First-principles data

Calculations on monoclinic yttrium nickelate perovskite with r2SCAN+U yield a maximum on-site magnetic moment of 1.48 μ_B, a magnetisation μ_0M of 0.22 T and an energy gain of the FM state over the most stable alternative spin configuration of 29 meV per magnetic atom. Experimentally, it has an ordered moment of 1.4 μB (monoclinic distorted perovskite, insulating state, powder, for Ni).

With r2SCAN+rVV10, we obtain for K2TiNiH6 (P-3m1) a maximum on-site magnetic moment of 1.16 μ_B, a magnetisation μ_0M of 0.00 T and an energy gain of the FM state over the most stable alternative spin configuration of -123.4 meV per magnetic atom.

With r2SCAN, we obtain for BaSrH3 (P3m1, #156) a maximum on-site magnetic moment of 0.04 μ_B, a magnetisation μ_0M of 0.06 T, a modulus of the electron spin polarization P(E_F) of 39 % and an energy gain of the FM state over the most stable alternative spin configuration of 21.2 meV per magnetic atom.

With r2SCAN, we obtain for Li3Ca4RhN4 (Cmmm, #65) a maximum on-site magnetic moment of 0.84 μ_B, a magnetisation μ_0M of 0.00 T and an energy gain of the FM state over the most stable alternative spin configuration of -40 meV per magnetic atom.

With r2SCAN+U, we obtain for Li2CoO3 (Immm) a maximum on-site magnetic moment of 1.42 μ_B, a magnetisation μ_0M of 0.00 T, a modulus of the electron spin polarization P(E_F) of 0.0 % and an energy gain of the FM state over the most stable alternative spin configuration of -16 meV per magnetic atom.

Calculations on FeCu2Be3 (P4/mmm, #123) with r2SCAN yield a maximum on-site magnetic moment of 2.36 μ_B, a magnetisation μ_0M of 0.42 T, a modulus of the electron spin polarization P(E_F) of 9 % and an energy gain of the FM state over the most stable alternative spin configuration of 5.6 meV per magnetic atom.

With r2SCAN, we obtain for D019 Fe3Sn (P63/mmc, #194) a maximum on-site magnetic moment of 2.78 μ_B, a magnetisation μ_0M of 1.64 T, a modulus of the electron spin polarization P(E_F) of 33 % and an energy gain of the FM state over the most stable alternative spin configuration of 49 meV per magnetic atom. Experiment gives it an ordered moment of 2.27 μB (D0_19, for Fe, 77 K) and a saturation magnetisation of 1.48 T (300 K).

Calculations on Li2VO3 (Cmcm, #63) with r2SCAN+U (remark: the magnetic order is undecided) yield a maximum on-site magnetic moment of 0.74 μ_B, a magnetisation μ_0M of 0.00 T and an energy gain of the FM state over the most stable alternative spin configuration of 0.0 meV per magnetic atom.

With r2SCAN, we obtain for C15 YbRh2 a maximum on-site magnetic moment of 0.45 μ_B, a magnetisation μ_0M of 0.00 T, a modulus of the electron spin polarization P(E_F) of 0.0 % and an energy gain of the FM state over the most stable alternative spin configuration of -24 meV per magnetic atom.

With r2SCAN, we obtain for Ruddlesden-Popper SrGd2Al2O7 a maximum on-site magnetic moment of 6.85 μ_B, a magnetisation μ_0M of 0.00 T and an energy gain of the FM state over the most stable alternative spin configuration of -2 meV per magnetic atom.

Calculations on Nb2PTe2 (P63/mmc, #194) with r2SCAN+rVV10 yield a maximum on-site magnetic moment of 0.13 μ_B, a magnetisation μ_0M of 0.04 T, a modulus of the electron spin polarization P(E_F) of 36 % and an energy gain of the FM state over the most stable alternative spin configuration of 0.0 meV per magnetic atom.

With r2SCAN+rVV10, we obtain for Gd2SnO2Cl4 (P-3m1, #164) a maximum on-site magnetic moment of 6.85 μ_B, a magnetisation μ_0M of 0.00 T and an energy gain of the FM state over the most stable alternative spin configuration of -4 meV per magnetic atom.

Calculations on Tc6CoGe (Pmm2) with r2SCAN yield a maximum on-site magnetic moment of 1.18 μ_B, a magnetisation μ_0M of 0.00 T, a modulus of the electron spin polarization P(E_F) of 0.0 % and an energy gain of the FM state over the most stable alternative spin configuration of -27 meV per magnetic atom.

Calculations on Sr2PtN (Cmcm, #63) with rev-vdW-DF2 (remark: the magnetic order is undecided) yield a maximum on-site magnetic moment of 0.20 μ_B, a magnetisation μ_0M of 0.00 T, a modulus of the electron spin polarization P(E_F) of 0.0 % and an energy gain of the FM state over the most stable alternative spin configuration of -1 meV per magnetic atom.

Calculations on UFeB2 (Pnma, #62) with r2SCAN yield a maximum on-site magnetic moment of 1.53 μ_B, a magnetisation μ_0M of 0.38 T and a modulus of the electron spin polarization P(E_F) of 46 %.

Calculations on CrS (P63/mmc) with r2SCAN yield a maximum on-site magnetic moment of 3.35 μ_B, a magnetisation μ_0M of 0.00 T, a modulus of the electron spin polarization P(E_F) of 0.0 % and an energy gain of the FM state over the most stable alternative spin configuration of -85 meV per magnetic atom. Experiment gives CrS (monoclinic, C2/c) an ordered moment of 3.4 μB (for Cr, neutron diffraction).